gallium(II) sulfide [R3m, #160] by HSE06+D3(BJ) -> calculated smallest direct gap 2.770 eV; vs experiment: GaS (P63/mmc): smallest direct gap 2.79 eV (powder, diffuse reflectance)
LiTiRhPb [F-43m] by r2SCAN+rVV10 -> calculated smallest direct gap 1.545 eV
In3P2As [P3m1, #156] by PBEsol+SOC (remark: doubtful: the gap is so narrow that the bands may be crossed or inverted) -> calculated smallest direct gap 0.055 eV
Al5N3O3 [Pmm2, #25] by HSE06 -> calculated smallest direct gap 5.189 eV, shear modulus (Hill average) 70.81 GPa, Young's modulus (Hill average) 180.7 GPa, Poisson's ratio (Hill average) 0.276, longitudinal speed of sound in a polycrystal 8.724 km/s, transverse speed of sound in a polycrystal 4.852 km/s